Computed values

Compound & Symmetry & Case & Functional & Remark & Result & experiment \\
\hline
Nb1 S2 Te2 Zr1 & - & 2D slab & PBEsol & - & work function 4.72 eV & - \\
CdSiS3 & - & sheet & LDA & doubtful & work function 5.07 eV & - \\
In5Cl9 & R-3c & +2.4% biaxial strain in the (0001) plane & LAK & - & electron effective mass 0.66 m_e & - \\
Fe1 Li2 O3 & No. 36 & - & PBE & - & calculated smallest direct gap 0.381 eV & - \\
Sb & P63/mmc & - & rev-vdW-DF2 & doubtful & density of states within about 0.4 eV of the Fermi level 0.456 states/eV per atom & - \\
body-centered cubic Au & - & - & MACE-MPA-0 (machine-learned potential) & - & energy relative to the fcc structure 24.37 meV/atom & - \\
CSi7 & R3 & - & PBEsol & - & formation energy 0.23 eV/atom & - \\
In2GeSiO7 & Cm & -2% biaxial strain in the (001) plane & SevenNet-0 (machine-learned potential) & - & volume 12.7 Å³/atom & - \\
Mo3 N8 W5 & No. 12 & - & PBE & doubtful: the cells may differ in a second way, such as a distortion that only some of them made, so their differences needn't come from the stated change & volume 10.2 Å³/atom & - \\
Ca1 Cd4 Sb4 Ti1 & No. 10 & - & PBEsol & - & shortest distance from Ca to its first shell of neighbours 3.150 Å; longest distance from Ca to its first shell of neighbours 3.799 Å & - \\
vacancy-ordered double perovskite Cs$_{2}$SnCl$_{6}$ & - & +2.4% biaxial strain in the (001) plane, other dimensions held & r2SCAN & doubtful & hole mass (harmonic mean over directions) 2.139 m_e & - \\
HfSnSe4 & P-3m1 & +0.8% biaxial strain in the (0001) plane & HSE06@PBE & - & calculated smallest direct gap 1.722 eV & - \\
O4 W1 Zn1 & - & 2D slab & PBEsol & - & electron affinity 4.11 eV & - \\
2H-ScCuO$_{2}$ & - & at 3 GPa & HSE06 & - & calculated band gap 3.81 eV & ScCuO2 (phase not stated) at ambient pressure: band gap 3.5 eV \\
Ru1 Sn2 & No. 140 & - & r2SCAN & - & density of states within about 0.2 eV of the Fermi level 0.601 states/eV per atom & - \\
Ni1 W3 & No. 225 & - & PBE & - & shear modulus (Hill average) 48.86 GPa; Young's modulus (Hill average) 138.2 GPa; elastic constant C11 278.4 GPa; elastic constant C12 261.7 GPa; elastic constant C44 125.7 GPa; Poisson's ratio (Hill average) 0.414 & - \\
Mo1 Se2 & - & 2D slab, +1.2% uniaxial strain in its plane, at right angles to a shortest lattice vector & HSE06@PBE & - & electron affinity 3.57 eV & - \\
C1 P1 V8 & No. 123 & at 6 GPa & PBE & - & volume 13.6 Å³/atom & - \\
CdSnO2 & Cmc21 & - & r2SCAN+rVV10 & doubtful: it includes the strain energy of another functional's geometry & formation energy -1.32 eV/atom & - \\
C1 N5 Ti6 & No. 10 & +1.5% uniaxial strain along [010] & MACE-MPA-0 (machine-learned potential) & - & energy relative to the unstrained cell 2.853 meV/atom; uniaxial stress, positive in tension 6.305 GPa & - \\
C1 Sn1 & No. 186 & - & PET-OMat-S (machine-learned potential) & without LO-TO splitting & highest zone-center phonon 639 cm-1 & - \\
C & No. 166 & - & LDA & - & volume 8.8 Å³/atom & C (Fd-3m): volume 5.67 Å³/atom (293 K, diffraction) \\
Nb5Al2C3 & R-3m & - & PET-OMAD-S (machine-learned potential) & - & shear modulus (Hill average) 110.8 GPa; Young's modulus (Hill average) 273.6 GPa; elastic constant C11 299.2 GPa; elastic constant C12 87.24 GPa; elastic constant C13 119.9 GPa; elastic constant C33 300.6 GPa & - \\
Mo1 Nb1 S8 W2 & No. 156 & +2% biaxial strain in the (0001) plane, other dimensions held & GFN1-xTB (tight binding) & - & density of states within about 0.4 eV of the Fermi level 0.257 states/eV per atom; energy relative to the unstrained cell 8.638 meV/atom; mean in-plane stress, positive in tension 3.833 GPa & - \\